Calculated properties

CoCu2Al (P4mm), Mn_Cu defect (next to 2 Al, 4 Co and 8 Cu), 1 of 16 replaced | PBEsol | substitution energy 0.06 eV
HgPbS2 (P4/mmm) | PBEsol | computed band gap 0.00 eV
InGaAlAs3 (Imm2), (100) surface, 4.1 Å film | PBEsol | surface energy 0.56 J/m2
MnCo3 (P4/mmm) | PBE | density of states within about 0.4 eV of the Fermi level 1.123 states/eV per atom | spin polarisation near the Fermi level -39.46 % | largest spin moment on one atom 2.963 μB; vs measured: Co0.75Mn0.25 (alloy, Fm-3m): ordered moment = 0.6 μB (for Co, average moment)
CaBi2 (Cmcm), (001)-oriented surface, 11.3 Å thick | PBEsol | work function 3.81 eV
ordered Mg0.125Zn0.875S0.75Se0.25 (P3m1) | PET-OMat-S (machine-learned potential) | bulk modulus 63 GPa
ScMnAu4 (C2/m), (010)-oriented surface, 5.4 Å thick | LDA | net magnetic moment 0.77 μB/atom
RbAu (Pm-3m), Zn_Au defect, 1 of 16 replaced | RPBE | computed widest gap near the Fermi level 0.205 eV | computed gap between filled and empty levels 0.000 eV
MgO | r2SCAN | lattice constant a 4.204 Å; vs measured: a = 4.213 Å (bulk)
Al4P2AsSb (Cm), (010) surface, 4.1 Å film | HSE06@PBE | computed band gap 2.66 eV
Co2NiSi6 (P-3m1), (11-20) surface, 7.5 Å film | PBEsol | surface energy 1.86 J/m2
francisite (Cu3BiSe2O8Cl), V_Cu^0 defect (site 1 of 2), 30 atoms per supercell, pure elements as reference | SCAN (remark: doubtful: it includes the strain energy of another functional's geometry) | formation energy 3.24 eV